Calculated properties

zinc thioaluminate (space group I-4) by r2SCAN → volume 20.9 Å³ per atom; vs experiment: ZnAl2S4 (Fd-3m): volume 17.88 Å³/atom (diffraction)
Sr6O3N2 (space group C2/m) by PBE → volume 20.9 Å³ per atom
AgFRaTe (space group P4/nmm) by r²SCAN+rVV10 → volume 25.8 Å³ per atom
KNaNiP (space group P21/m) by r²SCAN+rVV10 → volume 27.3 Å³ per atom
BaBr2O4 (space group C2/m) by r2SCAN → volume 18.4 Å³ per atom
BMgPd6Sn (space group P4/nmm) by r2SCAN → volume 14.9 Å³ per atom
1T-molybdenum disulfide (space group P-3m1) by r²SCAN+rVV10 → volume 17.9 Å³ per atom; vs experiment: MoS2 (R3m): volume 17.61 Å³/atom (diffraction)
K3NbO4 (space group Pmn21) by r2SCAN → volume 21.6 Å³ per atom